| Crystal | Space group | Method | Atomic volume [Å³/atom] | experimental value |
|---|---|---|---|---|
| CsAuTe | Cmcm, no. 63 | r²SCAN | 43.3 | CsAuTe (Pmma): volume 39.55 Å³/atom (diffraction) |
| K2CuAs | Cmcm | r²SCAN | 27.7 | - |
| FeIn₂F₄ | I4/mmm, no. 139 | r2SCAN+U | 17.2 | - |
| YBiO₂Br₂ | P4mm, no. 99 | r2SCAN+rVV10 | 20.4 | - |
| K₂Hg₃Ge₂Te₈ | C2, no. 5 | r2SCAN+rVV10 | 35.5 | - |
| potassium manganese chloride (KMnCl₃) | Pnma, no. 62 | r²SCAN | 24.5 | - |
| TlTaOI₄ | C2, no. 5 | r2SCAN+rVV10 | 31.9 | - |
| Cs₂CdSnTe₄ | I-42m, no. 121 | r2SCAN+rVV10 | 38.8 | - |
| Ca3LaFe4O12 | Cm | r²SCAN | 11.0 | - |
| TlSbSe₂ | P2₁/m, no. 11 | GGA-PBE | 29.9 | TlSbSe2 (Cmmm): volume 28.21 Å³/atom (diffraction) |
| MgSn(BO₃)₂ | R-3, no. 148 | r2SCAN+rVV10 | 9.5 | volume 9.55 Å³/atom (diffraction) |
| LiCa₂Pt | Fm-3m, no. 225 | GGA-PBE | 23.2 | - |